Computed values

TbSc4S5 (space group No. 87) by the Hubbard-I limit (on PBEsol, with multiplets scaled to measurement) -> Hubbard-I f-ion valence 3, VB → f electron transfer energy in the Hubbard-I limit 2.5 eV
Ca3O(OH)4 (space group No. 166) by r²SCAN+rVV10 -> V/N 10.9 Å³/atom
SrTl2Pb (space group No. 123), wavelength: 532, thickness: 10 by PBEsol, for the best-conducting or the mean polarisation -> lowest plasmon energy (best-conducting or mean polarization) 10.36 eV
Ge4Te3I2 (space group No. 164) by r²SCAN+rVV10 -> hole effective mass in the heaviest direction 2.70 m₀, vertical energy spacing from the valence band edge to the next band below 0.55 eV, minimum energy separation to the next conduction band for states near the CBM 0.00 eV, minimum energy spacing between the highest and second-highest valence bands near the band edge 0.31 eV, average in-plane hole effective mass 0.07 m₀
Ca(BF4)2 (space group No. 87) by r²SCAN+rVV10 -> total (electronic + ionic) dielectric constant 3.9
BiSnSe (space group No. 164) by r²SCAN+rVV10 -> calculated density 7.30 g/cm^3, energy above the lowest-energy combination of other phases 73 meV atom⁻¹, cohesive energy 3.15 eV atom⁻¹, total density of states (TDOS) at EF 0.08 per eV per atom
BaHgTeS (space group Cmc21) by vdW-DF-cx -> formation energy from the elements -1.15 eV atom⁻¹
KPdBr4F (space group No. 124) by r²SCAN+rVV10 -> principal component of the electric field gradient at the bromine nucleus 47.10 10²¹ V/m², asymmetry parameter of the electric field gradient at the bromine site 0.40, NQR transition frequency ν(⁷⁹Br) 180.46 MHz, ⁷⁹Br quadrupolar coupling constant CQ 351.57 MHz
ZrV2O6Cl2 (space group No. 164) by DFT (r2SCAN) -> net magnetic moment μ 0.00 μB per atom
CsLiThTe3 (space group No. 63) by DFT (r2SCAN) -> calculated density 5.41 g/cm^3, energy above the lowest-energy combination of other phases -39 meV atom⁻¹, cohesive energy 3.96 eV atom⁻¹
Cs2Te2 (space group No. 55) by r²SCAN+rVV10 -> calculated density 4.94 g/cm^3, energy above the lowest-energy combination of other phases -43 meV atom⁻¹, cohesive energy 2.74 eV atom⁻¹
AgC2N3 (space group P3121) by r²SCAN+rVV10 -> net magnetic moment μ 0.00 μB per atom
ScTaO3F2 (space group No. 7) by DFT (r2SCAN) -> V/N 13.0 Å³/atom
CaRe2O8 (space group P-3m1) by hybrid DFT (HSE06) -> calculated energy band gap 5.92 eV
HgTl3 (space group No. 166) by r²SCAN+rVV10, from the Fermi surface -> average plasma frequency ωp 8.19 eV
Sn3Bi2Sb6 (space group No. 166) by r²SCAN+rVV10 -> formation energy from the elements 0.01 eV atom⁻¹
AsIO2F4 (space group No. 5) by r²SCAN+D4 -> V/N 14.4 Å³/atom
LiH2AsO4 (space group No. 43), compare: mixture by RPBE -> V0 (RPBE) 12.05 Å³/atom, RPBE formation energy -1.217 eV atom⁻¹ [expt.: LiH2AsO4 (Pna21): volume 11.31 Å³/atom (diffraction)]
Na2BaSnS4 (space group No. 122) by G0W0@r²SCAN -> minimum direct G0W0 band gap (r2SCAN starting point) 3.61 eV, minimum direct gap minus fundamental gap from G0W0 on top of r2SCAN 0.00 eV [expt.: band gap 3.27 eV (tetragonal, single crystal)]
YHfO2N (space group No. 160), gap: HSE06, wavelength: 589, thickness: 500 by an independent-particle absorption spectrum (r²SCAN+rVV10, shifted to HSE06's gap) -> calculated absorption onset relative to the band gap 0.53 eV, polarization anisotropy of the absorption onset 0.08 eV, absorption coefficient at 589 nm 0.00 per μm, theoretical maximum solar cell efficiency for a film 500 nm thick 0.1 %, index of refraction at 589 nm 2.22, optical birefringence at 589 nm 0.130
YCdTlPb (space group Pmmm) by DFT (r2SCAN) -> V/N 25.9 Å³/atom
Sr2Ca3In2N3 (space group Cmmm), wavelength: 1064, thickness: 10 by r²SCAN+rVV10, for the best-conducting or the mean polarisation (remark: above a zero of ε1 at 2.41 eV that is too damped to count) -> lowest plasmon energy (best-conducting or mean polarization) 11.18 eV
Li10Hf2MoN8 (space group P21) by DFT (r2SCAN) -> DOS effective mass of electrons mde 3.65 m₀, smallest principal value of the conduction-band effective mass tensor 1.70 m₀, heaviest principal electron mass 15.23 m₀, interband spacing to the next-higher band at the electron band edge 0.17 eV, hole DOS mass 2.06 m₀, hole effective mass in the lightest direction 0.47 m₀
Cs2TlIrBr6 (space group No. 225) by DFT (r2SCAN) -> net magnetic moment μ 0.00 μB per atom